First-principles data

CoOs2Be3 (P63/mmc)
functional: PBE
volume: 10 Å³ per atom

RbSr2Nb3O10 (P4/mmm)
functional: HSE06
volume: 15 Å³ per atom
experiment: volume 14.48 Å³/atom (diffraction)

AgCdAs (Pnma)
functional: r2SCAN
volume: 21 Å³ per atom

RbEuTa2O7 (P4/mmm)
functional: r2SCAN
volume: 15 Å³ per atom

ScTaReIr (F-43m)
functional: r2SCAN
volume: 16 Å³ per atom

SrAgPb (P-6m2)
functional: r2SCAN
volume: 29 Å³ per atom

Rb2ZnPdF6 (Fm-3m)
functional: r2SCAN
volume: 15 Å³ per atom

VTcCl6 (C2)
functional: r2SCAN+rVV10
volume: 22 Å³ per atom

Na2AgBiO4 (P21/m)
functional: r2SCAN
volume: 14 Å³ per atom

CsLaZn3Te5 (R3m)
functional: r2SCAN
volume: 34 Å³ per atom

TlHgAu(CN)3 (C2/m)
functional: r2SCAN+rVV10
volume: 19 Å³ per atom

Mn2O(OH)Br2 (Pm)
functional: r2SCAN+rVV10
volume: 16 Å³ per atom